Computed values

In the lab, Cs2HgSe2 (Pbam) shows a volume of 39.83 Å³/atom (100 K, diffraction). We ran PET-OMat-S (machine-learned potential) on Cs<sub>2</sub>HgSe<sub>2</sub> [I4/mmm, tetragonal] and found that its volume is 50 Å^3/atom.
We ran rVV10 on In<sub>2</sub>BiSbSe<sub>4</sub>Te<sub>2</sub> [Cm, monoclinic] and found that its lowest zone-centre optic mode frequency (negative when imaginary) is 34.50 cm-1.
When Hf<sub>3</sub>TaC [Pm-3m, cubic] is calculated with r2SCAN, the lowest zone-centre optic mode frequency (negative when imaginary) is 99.68 cm-1.
We ran r2SCAN+D3(BJ)-ATM on RbTlSe [R3m] and found that its ε(0) is 9.